First-principles data

formula & symmetry & case & expt. & theory & remark & result \\
\hline
zirconium monosilicide & Fm-3m, no. 225 & - & ZrSi (B27, Pnma): band gap 0 eV (metallic, no gap) & rSCAN & - & computed bandgap 0.00 eV \\
CrB-type ZrNi & - & (001) plane strained biaxially by -2.4% & unstrained ZrNi (Cmcm): volume 16.65 Å³/atom (diffraction) & PBEsol & - & atomic volume 15.9 Å³ per atom \\
Pt2AgZn & Pmmm, no. 47 & - & - & r2SCAN & - & ΔEf -0.29 eV per atom \\
Ga8Te3Se3S2 & Cm, no. 8 & +4.5% strain applied along the [010] axis & - & PBE+D3(BJ) & - & E_strained − E_unstrained 11.10 meV atom⁻¹; uniaxial stress (+ tensile, − compressive) 2.986 GPa \\
Hf3ZrC2N2 & C2/m, no. 12 & +2.4% biaxial strain in (001), no Poisson relaxation & - & PBE & - & nearest-neighbor distance averaged over all atoms 2.304 angstrom; shortest center-to-vertex distance in the Zr coordination polyhedron 2.338 angstrom; d_max from Zr to its first coordination shell 2.384 angstrom \\
Y2NiGa8 & P4/mmm & - & - & PBE & - & unit cell dimension a 4.270 angstrom; unit-cell parameter c 11.09 angstrom \\
Ruddlesden-Popper barium orthoplumbate & - & strained +1.8% in shear between [001] and [110] & - & PET-OMAD-S (machine-learned potential) & - & E_strained − E_unstrained 0.643 meV atom⁻¹; tangential stress 0.664 GPa \\
ordered In0.75Ga0.25Sb & R3m, no. 160 & - & - & PET-OMat-S (machine-learned potential) & without LO-TO splitting & highest-frequency Γ mode without LO–TO splitting 192 cm⁻¹ \\
PZT 50/50 & P4/mmm, no. 123 & - & - & PBEsol & - & computed Eg^dir 1.645 eV \\
ScSbSeTe2 & - & free-standing 2D crystal, -2.4% in-plane biaxial strain & - & PBEsol & - & E_strained − E_unstrained 9.722 meV atom⁻¹; mean normal membrane stress (tension positive) -2.261 N/m \\
tin antimonide & P4/mmm, no. 123 & - & - & PBEsol & doubtful & avg. Fermi velocity vF 11.38 10⁵ m/s \\
RuS2 & Pnnm & - & RuS2 (Pa-3): formation enthalpy -206 kJ/mol & PBE & doubtful: it includes the strain energy of another functional's geometry & ΔEf -0.53 eV per atom \\
TiW2NbSi4 & Pmm2, no. 25 & -1% strain applied along the [010] axis & - & r2SCAN & - & d_max from W to its first coordination shell 3.133 angstrom; average strain perpendicular to the loading direction 0.448 % \\
LaLuAl2O6 & Pm, no. 6 & - & - & PBEsol & - & hole effective mass (harmonic mean over directions) 1.649 m_0 \\
WC-type niobium nitride & - & - & volume 10.44 Å³/atom (diffraction) & PBEsol+SOC & - & atomic volume 10.8 Å³ per atom \\
CoAgGe2 & Pmn2_1, no. 31 & - & - & r2SCAN & - & DOS within ~0.2 eV of EF 0.458 states/eV per atom \\
Sn2BiTaO6 & R-3, no. 148 & - & - & PBE0@PBE & - & computed bandgap 3.51 eV \\
In3BP4 & P-43m, no. 215 & - & - & PET-OMat-S (machine-learned potential) & - & atomic volume 21.9 Å³ per atom \\
ordered MgS0.5Se0.5 & P-4m2, no. 115 & - & - & revPBE & - & lowest zone-center optical phonon frequency (negative if imaginary) 111.3 cm⁻¹ \\
ThCr2Si2-type BaCo2As2 & - & - & band gap 0 eV (a metal, no gap) & RPBE & - & computed bandgap 0.00 eV \\
wurtzite aluminum antimonide & - & - & AlSb (F-43m): band gap 1.62 eV (300 K) & LAK & - & computed bandgap 1.44 eV \\
half-Heusler ScPtSb & F-43m & - & - & PBE & - & K0 113 GPa \\
PbTiO2S & P4mm, no. 99 & pressurized to 5 GPa & - & PW91 & - & hole effective mass (harmonic mean over directions) 0.418 m_0 \\
selenium & Pm-3m, no. 221 & - & - & MACE-MPA-0 (machine-learned potential) & doubtful: it includes the strain energy of another functional's geometry & energy difference ΔE with respect to the C2/m phase -16.91 meV atom⁻¹ \\